We ran DFT (PBE) on selenium substituting for phosphorus (next to 4 Al) in Al4GaP5 (I-4) (20% Se doping) and found that its calculated maximum bandgap in the neighbourhood of the Fermi energy is 1.815 eV and its calculated E_LUMO − E_HOMO is 0.000 eV.
When zinc substituting for gallium (site 2 of 4) in Ga4Se3S (P3m1) (+2% equibiaxial strain parallel to (0001), Zn doping level 25%) is calculated with DFT-LDA, the calculated maximum bandgap in the neighbourhood of the Fermi energy is 0.256 eV and the calculated E_LUMO − E_HOMO is 0.000 eV.
We ran DFT (PBEsol) on GeSi2O6 (C2) and found that its calculated maximum bandgap in the neighbourhood of the Fermi energy is 4.502 eV and its calculated E_LUMO − E_HOMO is 4.502 eV.
When indium substituting for tin (site 2 of 3) in Sn3GeO8 (P2) (1-in-6 replacement) is calculated with HSE06 hybrid DFT, the calculated maximum bandgap in the neighbourhood of the Fermi energy is 2.447 eV, the calculated E_LUMO − E_HOMO is 0.018 eV, the net μ_spin per cell is 1 Bohr magnetons and the largest on-site spin moment is 0.235 Bohr magnetons.
We ran r2SCAN+rVV10 on neutral interstitial nitrogen in BN (boron nitride) (P-6m2) (36-atom supercell) and found that its calculated maximum bandgap in the neighbourhood of the Fermi energy is 4.418 eV and its calculated E_LUMO − E_HOMO is 0.000 eV. As measured, undoped BN (P-6m2) has an optical gap of 6.04 eV (deep-UV cryogenic micro-photoluminescence of the exciton).
When SnSiS2Se2 (C2) (+3% (001) epitaxial strain, {110} in tetragonal indexing) is calculated with DFT (PBE), the calculated maximum bandgap in the neighbourhood of the Fermi energy is 1.655 eV and the calculated E_LUMO − E_HOMO is 1.655 eV.
We ran HSE06@PBE on neutral indium on the gallium site (site 1 of 2) in AlGa2InS6 (R3) (30-atom supercell) and found that its calculated maximum bandgap in the neighbourhood of the Fermi energy is 2.222 eV and its calculated E_LUMO − E_HOMO is 2.222 eV.
We ran HSE06@PBE on Zn3MgO4 (Cm) and found that its calculated maximum bandgap in the neighbourhood of the Fermi energy is 3.021 eV and its calculated E_LUMO − E_HOMO is 3.021 eV. In experiments on Zn3MgO4 (alloy, P63mc), the band gap is 3.83 eV (film, optical absorption).
When beta-magnesium orthosilicate is calculated with DFT (PBE), the calculated maximum bandgap in the neighbourhood of the Fermi energy is 4.717 eV and the calculated E_LUMO − E_HOMO is 4.717 eV. In the lab, Mg2SiO4 (forsterite, Pnma) shows an optical gap of 7.5 eV (single crystal, onset of absorption, possibly excitonic, band gap may be higher, optical transmission).
When Mg3AsSb (Pm) is calculated with PBE+D3, the calculated maximum bandgap in the neighbourhood of the Fermi energy is 0.398 eV and the calculated E_LUMO − E_HOMO is 0.398 eV.
When SnGe2Te3 (Cm) is calculated with r2SCAN meta-GGA, the calculated maximum bandgap in the neighbourhood of the Fermi energy is 0.602 eV and the calculated E_LUMO − E_HOMO is 0.602 eV.
We ran r2SCAN meta-GGA on indium substituting for cadmium in wurtzite cadmium sulphide (1-in-18 replacement) and found that its calculated maximum bandgap in the neighbourhood of the Fermi energy is 1.477 eV and its calculated E_LUMO − E_HOMO is 0.000 eV. When undoped CdS (P63mc) is measured, the band gap is 2.42 eV (bulk).